DFT results

crystal & space group & system & expt. & functional & remark & result \\
\hline
OsC4O4 & Ibam & - & - & DSH & - & theoretical Eg 4.44 eV \\
TlCdFCl2 & P2_1/m & - & - & rev-vdW-DF2 & - & atomic volume 25.1 Å³ per atom \\
Au6In & C2/m & - & - & DFT-PBEsol & - & electronic DOS in a window of about ±0.4 eV centered on the Fermi energy 0.293 states/eV per atom; GH 22.67 GPa; Hill-averaged Young's modulus 64.85 GPa; largest normal-mode wavenumber at the simulation cell's Brillouin-zone center 140.9 cm-1; Poisson's ratio (Hill) 0.430; isotropic aggregate VP 3.247 km s⁻¹ \\
CrRh2 & P6_3/mmc & +1% isotropic strain within the (11-20) plane & - & DFT-PBEsol & - & electronic DOS in a window of about ±0.2 eV centered on the Fermi energy 0.808 states/eV per atom; strain energy 4.594 meV per atom; average in-plane normal stress (+ tensile, − compressive) 5.691 GPa \\
Y4PbGe7 & Cm & - & - & DFT-PBEsol & doubtful & electronic DOS in a window of about ±0.4 eV centered on the Fermi energy 0.452 states/eV per atom \\
W2Al2SO7 & Imm2 & - & - & DFT-PBEsol & - & E_f -2.08 eV per atom \\
YNb2Al4 & I4/mmm & - & - & TPSS & - & atomic volume 18.4 Å³ per atom \\
CoAl5 & I4/mcm & - & - & DFT (r2SCAN) & - & intrinsic resistivity at 300 K 39.5 uOhm cm \\
SiGe & Imm2 & -2.4% isotropic strain within the (001) plane & - & PET-OMat-S (machine-learned potential) & - & atomic volume 22.5 Å³ per atom \\
LaRhSi3 & Fmm2 & - & - & DFT (r2SCAN) & - & cell parameter a 6.043 Å; b-axis lattice constant 6.037 Å; lattice constant c 9.872 Å; ρ 6.014 g/cm^3; average nearest-neighbour interatomic distance 2.537 Å; mean nearest-neighbour (NN) distance of rhodium for a coordination number of 5 2.386 Å \\
Sn2S2SeTe & P3m1 & uniaxial strain ε = +0.5% along [1-100] & - & MS0 & - & theoretical Eg 0.00 eV \\
Ba2Rh2Zn & R-3m & - & - & hybrid DFT (HSE06) & - & atomic volume 33.7 Å³ per atom \\
Zr8LiPdAg2 & I4/mmm & shear strain of +1.5% between the [100] and [001] directions & - & HSE12 & - & electronic DOS in a window of about ±0.4 eV centered on the Fermi energy 0.415 states/eV per atom; strain energy 0.792 meV per atom; shearing stress 0.831 GPa \\
ScIrFeGa & F-43m & - & - & r2SCAN+SOC & - & net spin moment 0.54 μB/atom \\
CdZn3S4 & P-4m2 & - & Cd0.25Zn0.75S (alloy, P63mc): band gap 3.2 eV (film, optical absorption) & HSE12+SOC & - & theoretical minimum direct energy gap 3.164 eV \\
BTe & P-3m1 & - & - & HSE06+D3 & - & min. optical phonon freq. at Γ (imag. as negative) 95.57 cm-1 \\